First-principles data

r²SCAN run on La2Co3Ru in C2/m, #12 finished: largest atomic moment = 1.70 μB, magnetisation = 0.00 T, size of the spin polarisation at Fermi level = 0.00 %
r²SCAN run on KBa5Hf4OsTcO18 in P2/m, #10 finished: largest atomic moment = 1.66 μB, lead of parallel spins over the best other order = -49.4 meV per magnetic atom
HSE run on Cs23Ti12O35 in P1, #1 (remark: the magnetic order is undecided) finished: largest atomic moment = 0.33 μB, magnetisation = 0.01 T
r2SCAN+rVV10 run on VNi3P3 in C2/m, #12 finished: largest atomic moment = 0.69 μB, magnetisation = 0.00 T, size of the spin polarisation at Fermi level = 0.00 %, lead of parallel spins over the best other order = -13 meV per magnetic atom
DFT-LDA run on MnFeN in P31m, #157 (remark: the magnetic order is undecided) finished: largest atomic moment = 1.12 μB, magnetisation = 0.67 T, size of the spin polarisation at Fermi level = 21 %, lead of parallel spins over the best other order = 0.0 meV per magnetic atom
r²SCAN run on Ca3RuO6 in R-3, #148 finished: largest atomic moment = 1.17 μB, magnetisation = 0.17 T, size of the spin polarisation at Fermi level = 100 %, lead of parallel spins over the best other order = 17 meV per magnetic atom
r²SCAN run on FeO in P21/c, #14 finished: largest atomic moment = 3.34 μB, magnetisation = 0.00 T, lead of parallel spins over the best other order = -30 meV per magnetic atom [experiment: FeO (Fm-3m): ordered moment = 4.03 μB (for Fe, for the composition Fe₀.₉₉O, at 8 K, by neutron diffraction, on a powder)]
r²SCAN run on MnFeAl4 in P4/mmm, #123 finished: largest atomic moment = 2.89 μB, magnetisation = 0.00 T, size of the spin polarisation at Fermi level = 0.00 %, lead of parallel spins over the best other order = -14 meV per magnetic atom
r²SCAN run on La4NiTi2N7 in Immm, #71 (remark: the magnetic order is undecided) finished: largest atomic moment = 0.32 μB, magnetisation = 0.00 T, size of the spin polarisation at Fermi level = 0.00 %, lead of parallel spins over the best other order = -3 meV per magnetic atom
r²SCAN run on Nb3Cr2In in P42/mmc, #131 (remark: the magnetic order is undecided) finished: largest atomic moment = 3.17 μB, magnetisation = 0.03 T, size of the spin polarisation at Fermi level = 3 %, lead of parallel spins over the best other order = -258 meV per magnetic atom
r2SCAN+U run on Ga2Cr2VO8 in C2/m, #12 finished: largest atomic moment = 2.40 μB, magnetisation = 0.00 T, lead of parallel spins over the best other order = -0.8 meV per magnetic atom
r2SCAN+rVV10 run on YBiCoS5 in P1, #1 (remark: the magnetic order is undecided) finished: largest atomic moment = 1.04 μB, magnetisation = 0.07 T, size of the spin polarisation at Fermi level = 97 %, lead of parallel spins over the best other order = 0.0 meV per magnetic atom
r2SCAN+U run on Fe2GaVO6 in P1, #1 (remark: the magnetic order is undecided) finished: largest atomic moment = 3.94 μB, magnetisation = 0.00 T, lead of parallel spins over the best other order = -137 meV per magnetic atom
r²SCAN run on Sc2Mo3Mn4Al3C6 in P-62m, #189 finished: largest atomic moment = 2.51 μB, magnetisation = 0.00 T, size of the spin polarisation at Fermi level = 0.00 %, lead of parallel spins over the best other order = -55 meV per magnetic atom
r2SCAN+rVV10 run on Cu4(SO4)Te in P1, #1 (remark: the magnetic order is undecided) finished: largest atomic moment = 0.71 μB, magnetisation = 0.05 T, size of the spin polarisation at Fermi level = 0.00 %, lead of parallel spins over the best other order = 0.0 meV per magnetic atom
r²SCAN run on CrV2O7 in C2/c, #15 (remark: the magnetic order is undecided) finished: largest atomic moment = 1.83 μB, magnetisation = 0.24 T, size of the spin polarisation at Fermi level = 100 %, lead of parallel spins over the best other order = 1 meV per magnetic atom
r²SCAN run on FeN in P42/mmc finished: largest atomic moment = 2.64 μB, magnetisation = 0.00 T, size of the spin polarisation at Fermi level = 0.00 %, lead of parallel spins over the best other order = -18 meV per magnetic atom
r2SCAN+U run on IrV2O5 in Pm, #6 (remark: the magnetic order is undecided) finished: largest atomic moment = 0.87 μB, magnetisation = 0.29 T, size of the spin polarisation at Fermi level = 3 %, lead of parallel spins over the best other order = 0.0 meV per magnetic atom
r2SCAN+U run on Cu2ZnO4 in Fd-3m, #227 finished: largest atomic moment = 1.01 μB, magnetisation = 0.66 T, lead of parallel spins over the best other order = 9 meV per magnetic atom
r²SCAN run on Fe3Al2Ge in P63/mmc finished: largest atomic moment = 2.31 μB, magnetisation = 0.00 T, size of the spin polarisation at Fermi level = 0.00 %, lead of parallel spins over the best other order = -54 meV per magnetic atom
r²SCAN run on LuScCr4Si4 in P4/mmm finished: largest atomic moment = 2.69 μB, magnetisation = 0.00 T, size of the spin polarisation at Fermi level = 0.00 %, lead of parallel spins over the best other order = -360 meV per magnetic atom
r²SCAN run on CsCrN2 in Fd-3m finished: largest atomic moment = 0.99 μB, magnetisation = 0.17 T, size of the spin polarisation at Fermi level = 81 %, lead of parallel spins over the best other order = 33 meV per magnetic atom
r2SCAN+U run on Li9MnFe6(PO4)8 in Pm (remark: the magnetic order is undecided) finished: largest atomic moment = 4.22 μB, magnetisation = 0.12 T, lead of parallel spins over the best other order = -16 meV per magnetic atom
r²SCAN run on YCo3Si in P4/nmm (remark: the magnetic order is undecided) finished: largest atomic moment = 2.16 μB, magnetisation = 0.70 T, size of the spin polarisation at Fermi level = 32 %, lead of parallel spins over the best other order = 0.0 meV per magnetic atom
r2SCAN+rVV10 run on ZrRuF8 in P-1, #2 (remark: the magnetic order is undecided) finished: largest atomic moment = 1.06 μB, magnetisation = 0.18 T, lead of parallel spins over the best other order = -1 meV per magnetic atom
r2SCAN+rVV10 run on Pb2Au4O8(O2) in C2/m, #12 finished: largest atomic moment = 0.56 μB, magnetisation = 0.00 T, lead of parallel spins over the best other order = -1 meV per magnetic atom
r²SCAN run on Li2FeCuAs2 in R3m, #160 finished: largest atomic moment = 3.26 μB, magnetisation = 0.00 T, size of the spin polarisation at Fermi level = 0.00 %, lead of parallel spins over the best other order = -202 meV per magnetic atom
r²SCAN run on Mn7Al19 in P-3m1, #164 finished: largest atomic moment = 2.87 μB, magnetisation = 0.00 T, size of the spin polarisation at Fermi level = 0.00 %, lead of parallel spins over the best other order = -15 meV per magnetic atom
r²SCAN run on MnAl2Sn in P-1, #2 finished: largest atomic moment = 3.34 μB, magnetisation = 0.00 T, size of the spin polarisation at Fermi level = 0.00 %, lead of parallel spins over the best other order = -85 meV per magnetic atom
r2SCAN+rVV10 run on Y2Cr2S5 in Pbam, #55 (remark: the magnetic order is undecided) finished: largest atomic moment = 3.47 μB, magnetisation = 0.00 T, size of the spin polarisation at Fermi level = 0.00 %, lead of parallel spins over the best other order = -1 meV per magnetic atom
r²SCAN run on LiCa6Ni3O12 in C2, #5 finished: largest atomic moment = 0.84 μB, magnetisation = 0.05 T, lead of parallel spins over the best other order = 11 meV per magnetic atom
r²SCAN run on PbReO3 in Imma finished: largest atomic moment = 1.22 μB, magnetisation = 0.00 T, lead of parallel spins over the best other order = -406 meV per magnetic atom